MACE-MPA-0 (machine-learned potential) gives the (100) surface of La₂Pd₂In (P4/mbm) (film thickness 7.8 Å) a surface energy of 0.96 J/m2.
r2SCAN predicts that the (100) surface of TaCo₅ (Cmmm) (film thickness 3.6 Å) has a surface energy of 2.56 J/m2.
PET-OMAD-S (machine-learned potential) gives Zr₂NbRh (P4/mmm) a lowest optical phonon at the zone centre (negative if imaginary) of 113.9 cm⁻¹.
PBEsol predicts that a neutral Mn-on-Co antisite defect (Mn_Co) in V₆MnCo (P4/mmm) (32-atom simulation cell) has a density of states within about 0.4 eV of the Fermi level of 0.891 states/eV per atom.
r2SCAN predicts that the (101) surface of YGa₆ (P4/nbm) (film thickness 11.6 Å) (remark: doubtful) has a density of states within about 0.2 eV of the Fermi level of 0.256 states/eV per atom.
PET-OMAD-S (machine-learned potential) gives V4N3 (I4/mmm) a volume of 9.2 Å³/atom.
r2SCAN gives the neutral Ga vacancy (VGa) in InGaB₂As₄ (P1) (32-atom simulation cell) a mean outward shift of the defect site's first shell of neighbours of -0.172 Å and a largest shift of a host atom of 0.335 Å.
LDA predicts that a neutral Zn vacancy (site 2 of 2) in MgHgZnS3 (P3m1) (48-atom cell, from the pure elements) (remark: doubtful: it includes the strain energy of another functional's geometry) has a defect formation energy of 3.94 eV.
r2SCAN predicts that a sheet of ScSb₃Se₄Te₂ (remark: doubtful) has an electron affinity of 4.76 eV.
HSE06 gives Mn at the Li position (MnLi) in tavorite-type LiNiSO₄F (1 in every 4 substituted) (remark: doubtful: the run may have ended in a false, metastable or unconverged electronic or spin state) a calculated widest gap near the Fermi level of 2.180 eV, a calculated gap between filled and empty levels of 2.180 eV, a net spin moment of the cell of 6 μB and a largest spin moment on one atom of 4.623 μB.
PBEsol gives Si at the Ga position (SiGa) (site 1 of 3) in In₃Ga₃Al₂P₈ (Pm) (1 in every 6 substituted) (remark: doubtful) a net spin moment of the cell of 0.443 μB and a largest spin moment on one atom of 0.045 μB.
PBEsol gives Ga at the N position (GaN) in SiN₂ (Pa3̄) (1 in every 32 substituted) a net spin moment of the cell of 2 μB and a largest spin moment on one atom of 0.156 μB.
optB86b-vdW gives a neutral interstitial N atom (Nᵢ) in Mg₂FeO₄ (I4₁/amd) (28-atom simulation cell, with respect to the elemental phases) (remark: doubtful: it includes the strain energy of another functional's geometry) a defect formation energy of 2.68 eV.
PBEsol+U predicts that Cs₃VO₂S₂ (Imm2) has a hole mass (harmonic mean over directions) of 3.810 m_e.
LDA gives the (001) surface of Ti₃VC₃ (Cmcm) (film thickness 8.6 Å) a density of states within about 0.2 eV of the Fermi level of 0.472 states/eV per atom.
PBEsol gives the (110) surface of MoNiAu₂ (P4mm) (film thickness 3.9 Å) a surface energy of 1.82 J/m2.
HISS predicts that a (001) film of Sr₂SbBr (~10 Å thick ({100} of the parent cubic lattice), outermost Sb replaced by Bi) has a calculated band gap of 1.73 eV.
SevenNet-l3i5 (machine-learned potential) gives IrNiCu2 (P4mm) a bulk modulus of 148 GPa.
r2SCAN gives Sc3IrGa2Al3 (P-62m) a volume of 17.6 Å³/atom.
HSE06 predicts that the (101) surface of SrCa₂Au₃ (P4/mmm) (film thickness 13.8 Å) has a density of states within about 0.2 eV of the Fermi level of 0.555 states/eV per atom.
HSE06 gives Se at the N position (SeN) (next to 1 Al, 2 Ga and 1 Sc) in ScGa₂AlN₄ (Amm2) (1 in every 16 substituted) a calculated widest gap near the Fermi level of 2.823 eV and a calculated gap between filled and empty levels of 0.000 eV.
r2SCAN gives the neutral Mn vacancy (VMn) in Hf₂Mn₃Ge (R3̄m) (24-atom simulation cell, with respect to the elemental phases) (remark: doubtful) a defect formation energy of 1.95 eV.
WC gives MoMn₂Ga (P4/mmm) (remark: doubtful: it includes the strain energy of another functional's geometry) an energy of formation of 0.06 eV/atom.
HISS+SOC predicts that the (100) surface of NaCa₃Bi₂H (Immm) (film thickness 4.6 Å) (remark: doubtful: it includes the strain energy of another functional's geometry) has a surface energy of 0.62 J/m2.
PBEsol+D3 predicts that As at the Se position (AsSe) in Ga₂SeTe₂ (Cc) (1 in every 6 substituted) has a net spin moment of the cell of 0.999 μB and a largest spin moment on one atom of 0.273 μB.
HISS predicts that scheelite-type ScVO₄ has a calculated smallest direct gap of 4.847 eV. As measured, ScVO4 (I41/amd) has an optical gap of 3.49 eV (77 K, lowest band of the luminescence excitation spectrum).
MS0 predicts that Sr3YPd4 (Cm) (remark: doubtful: it includes the strain energy of another functional's geometry) has an energy of formation of -0.61 eV/atom.
r2SCAN+rVV10 predicts that Pb₃Se₂Te (P3̄m1) has a calculated band gap of 0.78 eV.
HSE06 gives the (110) surface of CoCu₃Al₄ (P4/mmm) (film thickness 6.2 Å) a density of states within about 0.2 eV of the Fermi level of 0.216 states/eV per atom, a spin polarisation near the Fermi level of 0.55 % and a largest spin moment on one atom of 1.658 μB.
PBEsol predicts that Pd at the Ni position (PdNi) (next to 8 Ni and 4 Pt) in PtNi₂ (C2/m) (1 in every 24 substituted) has a lattice constant a of 8.078 Å, a lattice constant b of 3.685 Å, a lattice constant c of 5.150 Å, a mean distance from the doped site to its 12 nearest neighbours of 2.608 Å and a change in volume per atom of 1.027 %.
BEEF-vdW predicts that Ca₃Zn₂Ga (P3̄m1) has a density of states within about 0.4 eV of the Fermi level of 0.571 states/eV per atom.
r2SCAN predicts that the (010) surface of Ag₂GeSSe₂ (Cmc2₁) (film thickness 10.7 Å) has an ionization energy of 5.64 eV.